Calculated properties

With PBE+U, we obtain for KGeVO4 (space group Pna21) a unit cell dimension a of 8.677 Å, a b-axis lattice constant of 9.487 Å and a lattice constant c of 5.736 Å.
With r²SCAN, we obtain for yttrium niobate (space group Cmmm) (under 6 GPa) a unit cell dimension a of 6.844 Å, a b-axis lattice constant of 7.014 Å, a lattice constant c of 3.211 Å, a D_calc of 5.296 g/cc, a ⟨dNN⟩ of 2.008 Å and a shortest Nb–X distance (X in the first shell) of 1.924 Å. In the lab, YNbO4 (β-fergusonite, C2/c) at ambient pressure shows a density of 5.57 g/cm³ (calculated from cell).
Calculations on K2InBiI6 (potassium indium bismuth iodide) (space group Fm-3m) (under 3 GPa) with GGA-PBEsol yield a unit cell dimension a of 11.77 Å, a D_calc of 4.736 g/cc, a ⟨dNN⟩ of 3.175 Å, a shortest I–X distance (X in the first shell) of 2.923 Å, a largest I–ligand distance in the first coordination shell of 2.964 Å and a volumetric strain of -13.04 %.
Calculations on Ga5P2As2Sb (space group R3m) with GGA-PBEsol yield a unit cell dimension a of 4.003 Å, a lattice constant c of 49.12 Å, a D_calc of 4.984 g/cc and a ⟨dNN⟩ of 2.417 Å.
Calculations on Mg2GeSiN4 (space group Pc) with GGA-PBEsol yield a unit cell dimension a of 5.087 Å, a b-axis lattice constant of 5.388 Å, a lattice constant c of 8.278 Å, a D_calc of 3.802 g/cc, a ⟨dNN⟩ of 1.843 Å and a lattice angle β of the conventional cell of 127.8 deg.
With GGA-PBE, we obtain for Mn3Rh4Si3 (manganese rhodium silicide) (space group Cmc21) a unit cell dimension a of 8.183 Å, a b-axis lattice constant of 14.14 Å and a lattice constant c of 4.819 Å.
With GGA-PBEsol, we obtain for K2NaGaAs2 (potassium sodium gallium arsenide) (space group Ibam) a unit cell dimension a of 6.701 Å, a b-axis lattice constant of 14.78 Å, a lattice constant c of 6.541 Å, a D_calc of 3.289 g/cc, a ⟨dNN⟩ of 2.856 Å and a shortest Na–X distance (X in the first shell) of 2.942 Å. Experiment gives K2NaGaAs2 (Ibam) a = 6.733, b = 14.809, c = 6.574 Å (diffraction, on the paper's own axes) and a density of 3.25 g/cm³ (X-ray density).
Calculations on TaNbO5 (space group Pm) (+3% biaxial strain in the (001) plane) with GGA-PBEsol yield a unit cell dimension a of 3.956 Å, a b-axis lattice constant of 3.972 Å, a lattice constant c of 6.691 Å, a D_calc of 5.849 g/cc, a ⟨dNN⟩ of 1.956 Å and a shortest Ta–X distance (X in the first shell) of 1.928 Å.
With rev-vdW-DF2, we obtain for PtMoSe4 (platinum molybdenum selenide) (space group P3m1) a unit cell dimension a of 3.550 Å, a lattice constant c of 11.79 Å, a D_calc of 7.832 g/cc and a ⟨dNN⟩ of 2.544 Å.
Calculations on HgGeAsBi (space group R3m) with GGA-PBE yield a unit cell dimension a of 4.343 Å, a lattice constant c of 23.30 Å, a D_calc of 7.293 g/cc and a ⟨dNN⟩ of 2.672 Å.
Calculations on PtPdSi2 (platinum palladium silicide) (space group Pmn21) (+2.4% [100] uniaxial strain) with GGA-PBEsol yield a unit cell dimension a of 3.624 Å, a b-axis lattice constant of 5.512 Å, a lattice constant c of 5.928 Å, a D_calc of 10.03 g/cc, a ⟨dNN⟩ of 2.421 Å and a shortest Pd–X distance (X in the first shell) of 2.411 Å.
Calculations on GeSi4C4Sn (space group Imm2) with GGA-PBEsol yield a unit cell dimension a of 3.272 Å, a b-axis lattice constant of 3.273 Å, a lattice constant c of 24.34 Å, a D_calc of 4.482 g/cc, a ⟨dNN⟩ of 1.980 Å and a shortest Sn–X distance (X in the first shell) of 2.135 Å.